CaSn2Cl6 (R-3m) was studied in r2SCAN+rVV10, where its calculated E_gap equals 2.46 eV.
CaYCuCl6 (P312, No. 149) was studied in r2SCAN+rVV10, where its calculated E_gap equals 2.23 eV.
RbLaBe4N4 (P4/nbm, No. 125) was studied in HSE06 hybrid DFT, where its calculated E_gap equals 2.79 eV.
Experimentally, CsCdBr3 (P63/mmc) has an optical gap of 4.1 eV (experimental value quoted from earlier work). Within HSE06+D3, CsCdBr3 (P63/mmc, No. 194) is found to have a calculated E_gap of 4.16 eV.
Cs2TeI4 (P4/mmm, No. 123) was studied in r2SCAN+rVV10, where its calculated E_gap equals 1.32 eV.
Within HSE06 hybrid DFT, TlAl2AsS2 (P-4m2) is found to have a calculated E_gap of 1.84 eV.
Within rev-vdW-DF2, K2CdBr2F2 (I4/mmm) is found to have a calculated E_gap of 3.14 eV.
Within DD-RSH-CAM with spin-orbit coupling, K2ZnO2 (Ibam) is found to have a calculated E_gap of 5.73 eV.
Within r2SCAN+U, PbMnO3 (P4mm) is found to have a calculated E_gap of 0.00 eV.
Within r2SCAN meta-GGA, Pr3Pt2 (R-3, No. 148) (remark: 4f levels left out) is found to have a calculated E_gap of 0.00 eV.
NiBe4Al (F-43m, No. 216) was studied in r2SCAN meta-GGA, where its calculated E_gap equals 0.00 eV.
Experiment gives YN (Fm-3m) a band gap of 1.5 eV. YN (P63/mmc, No. 194) was studied in r2SCAN meta-GGA, where its calculated E_gap equals 0.66 eV.
Within HSE06 hybrid DFT, cubic double perovskite Ba2ZnUO6 is found to have a calculated E_gap of 3.62 eV.
Within HSE06 hybrid DFT, Ba2SrTeO6 (C2/m, No. 12) is found to have a calculated E_gap of 5.27 eV.
Within r2SCAN meta-GGA, La3Co4Ge2Si2 (Immm, No. 71) is found to have a calculated E_gap of 0.00 eV.
When HgIn2S4 (Fd-3m) is measured, the band gap is 2.0 eV (spinel). HgIn2S4 (Fd-3m, No. 227) was studied in HSE06 hybrid DFT, where its calculated E_gap equals 1.50 eV.
In experiments on SrS (Fm-3m), the band gap is 4.3 eV (face-centred cubic). B1 SrS was studied in HSE06 hybrid DFT, where its calculated E_gap equals 3.47 eV.
CsCl-type GdCu was studied in r2SCAN meta-GGA, where its calculated E_gap equals 0.00 eV.
Rh2BeSi (P21, No. 4) was studied in r2SCAN meta-GGA, where its calculated E_gap equals 0.00 eV.
Within r2SCAN+rVV10, ThB2C (R-3m, No. 166) is found to have a calculated E_gap of 0.00 eV.
Experiment gives GaTaO4 (P2/c) a band gap of 4.61 eV (powder, diffuse reflectance). wolframite-type GaTaO4 (P2/c, No. 13) was studied in DD-r2SCANH with spin-orbit coupling, where its calculated E_gap equals 5.98 eV.
CsBaInSe3 (Cmcm) was studied in HSE06 hybrid DFT, where its calculated E_gap equals 2.00 eV.
CsLaO2 (P63/mmc, No. 194) was studied in DD-r2SCANH with spin-orbit coupling, where its calculated E_gap equals 5.30 eV.
MgTaO2N (P21/m, No. 11) was studied in r2SCAN+rVV10, where its calculated E_gap equals 2.59 eV.
Ba2Pd2In (Immm) was studied in r2SCAN meta-GGA, where its calculated E_gap equals 0.00 eV.
Within HSE06 hybrid DFT, ZnBe2O3 (Cmc21) is found to have a calculated E_gap of 5.13 eV.
Within r2SCAN+rVV10, ThCoSi3 (I4mm, No. 107) is found to have a calculated E_gap of 0.00 eV.
HfTe3O8 (Ia-3) was studied in HSE06 hybrid DFT, where its calculated E_gap equals 5.23 eV.
Within HSE06 hybrid DFT, LaPdAs (P63/mmc, No. 194) is found to have a calculated E_gap of 0.00 eV.
Within r2SCAN meta-GGA, KLaHfO4 (P4/nmm, No. 129) is found to have a calculated E_gap of 3.84 eV.
Within DD-r2SCANH with spin-orbit coupling, RbLiO (Pnma, No. 62) is found to have a calculated E_gap of 5.58 eV.
Na2Eu3 (C2/m, No. 12) was studied in r2SCAN+rVV10, where its calculated E_gap equals 0.00 eV.